First-principles data

r²SCAN gives Li3GdI6 (C2/m) a volume per atom of 34.8 Å^3/atom. PBE0 gives Hf2GeO6 (C2/c) a volume per atom of 10.8 Å^3/atom. r²SCAN predicts that LiCo₂Ni₂ (P-3m1) has a volume per atom of 10.9 Å^3/atom. r2SCAN+rVV10 gives BeCN₂ (Cmc2₁) a volume per atom of 7.5 Å^3/atom. r2SCAN+U predicts that Na₄Mn₁₁O₂₄ (C2/m) has a volume per atom of 12.3 Å^3/atom. r²SCAN predicts that HfTiW2C4 (P-3m1) has a volume per atom of 10.7 Å^3/atom. r²SCAN predicts that Ta₃InC₂ (P6₃/mmc) has a volume per atom of 14.0 Å^3/atom. r²SCAN predicts that Nb₂AuC (P-3m1) has a volume per atom of 15.1 Å^3/atom. r²SCAN predicts that Pt₆SnSb (P4mm) has a volume per atom of 17.4 Å^3/atom. r2SCAN+rVV10 predicts that InGaAs2 (F-43m) has a volume per atom of 25.4 Å^3/atom. r²SCAN gives CaHf₃N₄ (P6₃/mmc) a volume per atom of 12.2 Å^3/atom. In experiments on YN (Fm-3m), the volume is 14.50 Å³/atom (diffraction). r²SCAN gives rock-salt YN (Fm-3m) a volume per atom of 14.7 Å^3/atom. As measured, NaSbS2 (P-1) has a volume of 23.95 Å³/atom (diffraction). r²SCAN predicts that NaSbS₂ (P1) has a volume per atom of 24.8 Å^3/atom. r2SCAN+rVV10 predicts that RuW₁₇S₃₆ (Amm2) has a volume per atom of 18.1 Å^3/atom. r²SCAN predicts that Ba₂Pt₂In (C2/c) has a volume per atom of 27.6 Å^3/atom. r²SCAN predicts that CaCd3S4 (Pm-3m) has a volume per atom of 21.0 Å^3/atom. r²SCAN gives Al₇CrTa₁₆O₄₈ (Cmmm) a volume per atom of 10.8 Å^3/atom. r²SCAN gives Ca₅Si₄B₃₀ (Cmmm) a volume per atom of 11.2 Å^3/atom. r2SCAN+rVV10 predicts that In4SbAsP2 (I-4) has a volume per atom of 28.2 Å^3/atom. r²SCAN gives TaNi₂Pd (P4mm) a volume per atom of 13.1 Å^3/atom. r2SCAN+rVV10 predicts that Mg₂NiS₂O₆F₈ (C2/m) has a volume per atom of 12.3 Å^3/atom. r²SCAN gives Ca₃SnS₄ (Pm-3m) a volume per atom of 23.5 Å^3/atom. r²SCAN gives BaLaTh₂Sb₃Te (P4/mmm) a volume per atom of 35.1 Å^3/atom. HSE predicts that In₂(CN₂)₃ (R-3c) has a volume per atom of 14.2 Å^3/atom.